DFT (PBEsol) run on CmO2 (space group Fm-3m, #225) finished: largest spin moment on one atom = 5.714 μB
DFT (r2SCAN) run on KTaO3 (space group C2/m, #12), neutral Li interstitial defect (Li_i), 30-atom cell (remark: doubtful: differences from other cells or methods may come from unequal k-meshes, smearings or other settings) finished: largest spin moment on one atom = 0.278 μB
BEEF-vdW run on CmCl3 (space group P63/m), (10-10) surface, 19.1 Å film finished: largest spin moment on one atom = 6.691 μB
rVV10 run on NpOI (space group P4/nmm, #129) finished: largest spin moment on one atom = 3.313 μB
HSE12s run on PbMn2O6 (space group P-31m) (remark: not the ground state) finished: largest spin moment on one atom = 2.794 μB
DFT (r2SCAN) run on Cr2GaN (space group R3m, #160) (remark: doubtful: differences from other cells or methods may come from unequal k-meshes, smearings or other settings) finished: largest spin moment on one atom = 2.259 μB [lab value: Cr2GaN (P63/mmc): ordered moment = 1.56 μB (for Cr, 6 K, neutron powder diffraction)]
hybrid DFT (HSE06) run on SrTlSCl (space group R3m), N substituting for S, 1 in 7 (remark: doubtful: differences from other cells or methods may come from unequal k-meshes, smearings or other settings) finished: largest spin moment on one atom = 0.542 μB
DFT (r2SCAN) run on SrPtH4 (space group Immm), neutral H vacancy, 36-atom cell finished: largest spin moment on one atom = 0.313 μB
DFT (PBEsol) run on LiFeCl4 (space group I-4, #82) finished: largest spin moment on one atom = 3.672 μB
TASK run on Mg2Zn5Te7 (space group Imm2, #44), neutral Mg vacancy (VMg), 28-atom cell finished: largest spin moment on one atom = 0.012 μB
r²SCAN+rVV10 run on VB2F8 (space group C2/m, #12) finished: largest spin moment on one atom = 2.451 μB
WC run on Mn2CoAl (space group F-43m, #216) (remark: doubtful: the moment doesn't fit the electron count, so bands are partly filled on this k-mesh) finished: largest spin moment on one atom = 3.018 μB
DFT-LDA run on MoTlOI4 (space group C2, #5), freestanding sheet, 1 layer (remark: not the ground state) finished: largest spin moment on one atom = 0.630 μB
vdW-DF-cx run on VRuIrGa (110) surface (space group F-43m, #216), 4.2 Å film (remark: doubtful) finished: largest spin moment on one atom = 0.000 μB
HSE12 run on VSnS4 (001) surface (space group P21/c, #14), 12.4 Å film finished: largest spin moment on one atom = 1.773 μB
hybrid DFT (HSE06) run on TiV2MoO10 (space group P4), neutral O vacancy (next to 1 Mo and 1 V), 28-atom cell (remark: doubtful: differences from other cells or methods may come from unequal k-meshes, smearings or other settings) finished: largest spin moment on one atom = 0.743 μB